Within PBEsol, Ca3Mn2O5 [Immm] is found to have a density of states within about 0.4 eV of the Fermi energy of 0.198 states/eV per atom, a spin polarization around the Fermi energy of -47.89 %, a Hill-averaged shear modulus G_H of 84.32 GPa, a modulus of elasticity (Hill average) of 206.8 GPa, a highest Γ-point phonon frequency of the simulation cell of 623.7 cm-1 and a highest spin magnetic moment among all atomic sites of 2.726 μ_B. Within MACE-MPA-0 (machine-learned potential), ordered Ge₀.₈Sn₀.₂ [R3m, No. 160] is found to have a volume per atom of 25.6 Å³/atom. TiCu₂Ir [Pmm2, No. 25] was studied in LDA (remark: doubtful: it includes the strain energy of another functional's geometry), where its E_form equals -0.30 eV per atom. AgBTe₂ [I4̄2d, No. 122] was studied in PBEsol, where its hole eff. mass (directional harmonic avg.) equals 0.208 m_0, its Hill-averaged shear modulus G_H equals 25.05 GPa, its modulus of elasticity (Hill average) equals 66.97 GPa, its elastic tensor component C11 equals 101.2 GPa, its elastic tensor component C12 equals 54.11 GPa and its elastic tensor component C13 equals 57.27 GPa. NbPt₄ [I4/m, No. 87] was studied in PBEsol, where its volume per atom equals 15.3 Å³/atom. Within LDA, InGa₂AlSb₄ [P4̄2m, No. 111] (remark: doubtful: it includes the strain energy of another functional's geometry) is found to have an E_form of -0.10 eV per atom. Within PBEsol, Al2CO [R-3m] (+2.25% biaxial strain in the (10-10) plane) (remark: without LO-TO splitting) is found to have a maximum zone-center phonon frequency (no LO-TO splitting) of 726 cm-1. InScY₄Sb₆ [Cm, No. 8] was studied in r2SCAN (remark: without LO-TO splitting), where its maximum zone-center phonon frequency (no LO-TO splitting) equals 214 cm-1. Within MACE-MPA-0 (machine-learned potential), ordered Cd₀.₂₅Zn₀.₇₅Se [Pmm2, No. 25] is found to have a volume per atom of 25.2 Å³/atom. Within AM05, PtAu₅ [Cmmm, No. 65] is found to have a calculated E_gap of 0.00 eV. Ag₂GeSTe₂ [P3m1, No. 156] was studied in r2SCAN, where its E_form equals -0.03 eV per atom. gamma-TeO₂ (under +1.5% shear between [010] and [001]) was studied in PBEsol, where its softest optical mode frequency at q = 0 (negative if unstable) equals 56.36 cm-1, its mean clamped-ion dielectric constant equals 5.434 and its static refractive index n(0) averaged over directions equals 2.331. Measurements on unstrained TeO2 (alpha, tetragonal paratellurite, P41212) find an electronic permittivity of 5.38 (single crystal, along c, 300 K, FT-IR reflectance). Measurements on unstrained TeO2 (phase not stated) find a refractive index of 2.26 (at 633 nm, circularly polarised light). TaNbInC [P3̄m1, No. 164] was studied in r2SCAN, where its volume per atom equals 15.7 Å³/atom. Within r²SCAN+SOC, Zr2Zn2AlIn3 [Fmmm] (remark: doubtful: it includes the strain energy of another functional's geometry) is found to have an E_form of -0.37 eV per atom. Sc₂Rh₄CuPtB₂ [I4/mmm, No. 139] was studied in mBEEF, where its E_form equals -0.75 eV per atom. Zr₆Cr₃Ir₂Pt [Cmmm, No. 65] was studied in r²SCAN+rVV10, where its magnetic moment equals 0.25 μB/atom. Within r²SCAN+SOC, Ti₄RhAg [P4/mmm, No. 123] is found to have a density of states within about 0.2 eV of the Fermi energy of 0.550 states/eV per atom. Within PET-MAD-S 1.6+D3(BJ) (machine-learned potential), InAl₃Sb₂As₂ [Cm, No. 8] ((010) biaxial strain, ε = +0.8%) is found to have a softest optical mode frequency at q = 0 (negative if unstable) of 41.84 cm-1. Within r2SCAN, Hg4S2SeTe [I-4] is found to have an E_form of -0.22 eV per atom. Within HSE06, ZnHfF₆ [Fm3̄m, No. 225] is found to have a lattice constant a of 8.048 angstrom, a mass density of 4.559 g/cm³ and an average nearest-neighbor distance ⟨d_NN⟩ of 1.994 angstrom. SrTiPt₂Al [I4̄m2, No. 119] was studied in HSE06, where its volume per atom equals 20.2 Å³/atom. LaPtGe₃ [I4mm, No. 107] (uniaxial strain ε = +1.5% along [001]) was studied in PBEsol, where its softest optical mode frequency at q = 0 (negative if unstable) equals 77.48 cm-1. Within rVV10, TiSnS₄ [P3m1, No. 156] (-3% equibiaxial strain in (0001), other strain components zero) is found to have a calculated E_gap of 0.25 eV. 3R-AgInO₂ was studied in MACE-MPA-0 (machine-learned potential), where its volume per atom equals 15.6 Å³/atom. In the lab, AgInO2 (R-3m) shows a volume of 14.63 Å³/atom (diffraction). Within r2SCAN, Cu₂Ga₂STe₃ [C2, No. 5] (under +1.8% shear between [100] and [010]) is found to have a calculated E_gap of 0.76 eV. Within mBEEF, CsRb2Br3F6 [C2/m] is found to have a volume per atom of 28.8 Å³/atom. Hf₂C [R3̄m, No. 166] was studied in r2SCAN, where its calculated E_gap equals 0.00 eV. Ca₂AlTaO₆ [Fm3̄m, No. 225] was studied in HSE06 (remark: without LO-TO splitting), where its maximum zone-center phonon frequency (no LO-TO splitting) equals 936 cm-1. Within rVV10, Ti₂Cu₃Ga [P4/mmm, No. 123] (keeping the Ti₂Ru₃Ga lattice) is found to have a spin polarization around the Fermi energy of 4.59 % and a highest spin magnetic moment among all atomic sites of 0.422 μ_B. SrPdZn₄ [P6̄m2, No. 187] was studied in PET-OMat-S (machine-learned potential) (remark: without LO-TO splitting), where its maximum zone-center phonon frequency (no LO-TO splitting) equals 197 cm-1. Within r2SCAN, RbCl₂F [P4/mmm, No. 123] (uniaxial strain ε = -0.5% along [100]) is found to have an E_strained − E_unstrained of 0.052 meV atom⁻¹ and an axial stress under uniaxial loading (tensile positive) of -0.124 GPa. Within PBEsol, Rh₂CdGa₃ [Fmmm, No. 69] is found to have a Θ_D (elastic) of 321.5 K.